Calculated properties

tetragonal KLiH₂S₂ [P4̄m2], pressure: 8 GPa
functional: GW (G0W0 from LDA)
calculated band gap: 4.14 eV

trigonal VMoI₆ [P3̄1m]
functional: HSE06 hybrid DFT
net magnetic moment: 0.62 μB per atom

ZnTe [F-43m], -0.8% uniaxial strain along [001]
functional: RPBE
energy relative to the unstrained cell: 0.245 meV/atom
uniaxial stress, positive in tension: -0.307 GPa

3R-MoTe₂
functional: optB88-vdW
remark: doubtful
mean electron effective mass: 0.87 electron masses

monoclinic MgZn₃SSe₃ [Pm], +2% equibiaxial strain in (001)
functional: r2SCAN meta-GGA
longest distance from S to its first shell of neighbours: 2.478 Å
strain normal to the (001) plane: -2.635 %

L11 PtCu, +2% equibiaxial strain in (0001)
functional: DFT-LDA
volume: 13.3 Å³ per atom

rhombohedral PtCo₃SnS₂ [R3̄m], [0001] axis strained uniaxially by +1.6%
functional: GGA-PBEsol
remark: doubtful
density of states within about 0.2 eV of the Fermi level: 0.804 states/eV per atom
spin polarisation near the Fermi level: -7.90 %

monoclinic TiTaNbN₃ [C2/c]
functional: r2SCAN meta-GGA
density: 9.727 g/cm³
mean distance to the nearest neighbour: 2.129 Å
lattice constant a: 5.356 Å
lattice constant b: 9.209 Å
lattice constant c: 5.322 Å
β of the conventional cell: 108.9 °

trigonal ordered In₀.₂₅Ga₀.₇₅Te [P3m1]
functional: PBE+D3(BJ)
volume: 31.0 Å³ per atom

Sr2InVO6 [Fm-3m], +2.25% shear strain between [110] and [001]
functional: GGA-PBEsol
hole mass (harmonic mean over directions): 1.220 m_e
energy relative to the unstrained cell: 1.291 meV/atom
shear stress: 1.458 GPa

trigonal HfZr₃W₂N₆ [P3̄m1]
functional: MACE-MPA-0 (machine-learned potential)
volume: 11.6 Å³ per atom

monoclinic CdHfO₃ [Cm]
functional: GGA-PBEsol
density: 9.169 g/cm³
mean distance to the nearest neighbour: 2.098 Å
lattice constant a: 13.48 Å
lattice constant b: 3.261 Å
lattice constant c: 5.586 Å
β of the conventional cell: 90.69 °

tetragonal ordered CsCl₀.₈I₀.₂ [P4/mmm]
functional: PBE0@PBE
calculated smallest direct gap: 5.785 eV

Hf₂Zr₂Se₃S₅, sheet
functional: GGA-PBE
calculated band gap: 0.78 eV

TiCo2Ta [P4/mmm], +3.6% shear strain between [001] and [110]
functional: GGA-PBEsol
density of states within about 0.4 eV of the Fermi level: 1.093 states/eV per atom
largest spin moment on one atom: 0.820 μB
energy relative to the unstrained cell: 3.978 meV/atom
shear stress: 2.610 GPa

trigonal Ga₂AlP₃ [P3m1], +3.6% shear, axes [112̄0] and [11̄00]
functional: GGA-PBE
hole mass (harmonic mean over directions): 0.247 m_e
energy relative to the unstrained cell: 4.582 meV/atom
shear stress: 1.943 GPa

antiperovskite La₃AlC, with the lattice vectors of La₃InC
functional: GGA-PBEsol
mean distance to the nearest neighbour: 2.797 Å
mean distance from the Al site to its 12 nearest neighbours: 3.652 Å

Pb3SnTe4 [P4/mmm]
functional: GFN1-xTB (tight binding)
volume: 28.9 Å³ per atom

face-centered cubic W
functional: CHGNet 0.3.0 (machine-learned potential)
volume: 16.5 Å³ per atom
experimental value: W (Im-3m): volume = 15.85 Å³/atom (diffraction)

trigonal Fe₂Si [P3̄m1]
functional: r2SCAN meta-GGA
density of states within about 0.2 eV of the Fermi level: 0.755 states/eV per atom
spin polarisation near the Fermi level: -23.24 %
largest spin moment on one atom: 2.686 μB

orthorhombic Sc₂InB₃N₆ [Amm2]
functional: GGA-PBE
density: 4.044 g/cm³
mean distance to the nearest neighbour: 1.580 Å
lattice constant a: 4.520 Å
lattice constant b: 5.179 Å
lattice constant c: 11.27 Å
mean distance from the B site to its 6 nearest neighbours: 2.169 Å

CoTa2O6 [P42/mnm]
functional: SevenNet-0 (machine-learned potential)
volume: 11.8 Å³ per atom
experimental value: volume = 11.43 Å³/atom (diffraction)

monoclinic Ba₂Cr₂MnO₈ [C2/m]
functional: PBE+U
lattice constant a: 12.43 Å
lattice constant b: 6.203 Å
lattice constant c: 5.118 Å
β of the conventional cell: 110.4 °

orthorhombic Fe₂PtPd₃Ni₂ [Pmm2], +1.6% equibiaxial strain in (001)
functional: PW91
net magnetic moment: 1.13 μB per atom

tetragonal BaPbSn₂O₆ [P4/mmm]
functional: mBJ
remark: doubtful
hole mass (harmonic mean over directions): 1.596 m_e

orthorhombic Li₈SiGeO₈ [Amm2], [010] axis strained uniaxially by +0.5%
functional: PBE+D3
calculated smallest direct gap: 4.413 eV

tetragonal Ti₂NbN₃ [I4/mmm], +0.75% equibiaxial strain in (001)
functional: DFT-LDA
volume: 9.7 Å³ per atom

tetragonal TmV₄Al₈ [I4/mmm]
functional: GGA-PBE
formation energy: -0.26 eV per atom

Cd3GaN [Pm-3m]
functional: AM05
density of states within about 0.2 eV of the Fermi level: 0.571 states/eV per atom

orthorhombic TiCoNiSi₆ [Imm2]
functional: GGA-PBE
remark: doubtful: it includes the strain energy of another functional's geometry
formation energy: -0.33 eV per atom

monoclinic Ta₂NbCN₂ [Pm]
functional: GGA-PBE
shortest distance from N to its first shell of neighbours: 2.041 Å
longest distance from N to its first shell of neighbours: 2.205 Å

orthorhombic TaTi₃Si₄ [Pmmm]
functional: DFT-LDA
formation energy: -0.53 eV per atom